Simulation summary

Calculations on FeNbB2 (Pnma) (double counting: fixed, bands: pbesol, kelvin: 300) with PBEsol+DMFT at 300 K with a fixed double counting yield a magnetic-ion PDOS normalized to the total DOS at the poorer DMFT gap edge (0 when the gap is absent or determined by a wide band) of 0.00 %.
Calculations on BiFe3O6 (Pna21) with r²SCAN+U+rVV10 yield a maximum atomic magnetic moment μ_max of 3.88 Bohr magnetons, a magnetisation μ_0M of 0.00 T and an energy of the lowest non-ferromagnetic order relative to the ferromagnetic state of -153 meV per magnetic atom.
Calculations on RuO7N2 (P-421m) with r²SCAN+rVV10 yield a net spin moment of 0.00 Bohr magnetons per atom.
With r²SCAN+D4, we obtain for PtIrZr2GeAs (P21/m) a volume of 16.8 Å3/atom.
Calculations on RuCuO5 (P-1) with r²SCAN+rVV10 yield a calculated density of 5.28 g/cm^3, an E_compound − E_competing phases of 35 meV atom⁻¹, an atomization energy per atom of 4.35 eV atom⁻¹ and a density of states at the Fermi level of 0.24 per eV per atom.
With r²SCAN+rVV10, we obtain for Mg3O2Se (P4/mmm) an E_f of -2.44 eV atom⁻¹.
With r2SCAN meta-GGA, we obtain for ScB3O6 (R3) an E_f of -2.71 eV atom⁻¹.
Calculations on Sc3LaSi3 (Immm) with r2SCAN meta-GGA (remark: the magnetic order is undecided) yield a maximum atomic magnetic moment μ_max of 0.25 Bohr magnetons, a magnetisation μ_0M of 0.00 T, an absolute value of the spin polarization at E_F of 0.00 % and an energy of the lowest non-ferromagnetic order relative to the ferromagnetic state of -1 meV per magnetic atom.
With GGA-PBEsol, we obtain for MnLiC (P4/nmm) (remark: the magnetic order is undecided) a maximum atomic magnetic moment μ_max of 0.73 Bohr magnetons, a magnetisation μ_0M of 0.30 T, an absolute value of the spin polarization at E_F of 29 % and an energy of the lowest non-ferromagnetic order relative to the ferromagnetic state of 0.0 meV per magnetic atom.
With r2SCAN meta-GGA, we obtain for RuNiLaBaO6 (R3) a volume of 12.5 Å3/atom.
Calculations on WRuNbTe6 (Pmn21) with r²SCAN+rVV10 yield a calculated density of 8.15 g/cm^3, an E_compound − E_competing phases of 55 meV atom⁻¹, an atomization energy per atom of 4.40 eV atom⁻¹ and a density of states at the Fermi level of 0.38 per eV per atom.
With r²SCAN+U+rVV10, we obtain for FeGeF7 (P42/mmc) an E_f of -2.40 eV atom⁻¹.
Experiment gives Bi2S3 (Pnma) a volume of 25.35 Å³/atom (diffraction). Calculations on bismuth sulphide (R-3m) (without spin polarization) with r²SCAN+rVV10 yield a volume of 26.2 Å3/atom.
Calculations on 6H-TcBaO3 (P63/mmc) with r2SCAN meta-GGA yield a largest altermagnetic band splitting of 0.14 eV, an average AM spin splitting of 0.017 eV and an energy of the lowest non-altermagnetic order relative to the lowest altermagnetic order of 51.3 meV per magnetic atom.
With r²SCAN+U, we obtain for Tc6Ti2Mn3Cu3Ca2O24 (P2) a net spin moment of 0.20 Bohr magnetons per atom.
With r2SCAN meta-GGA, we obtain for OsBiO4 (C2/c) a calculated density of 10.13 g/cm^3, an E_compound − E_competing phases of -21 meV atom⁻¹ and an atomization energy per atom of 4.87 eV atom⁻¹.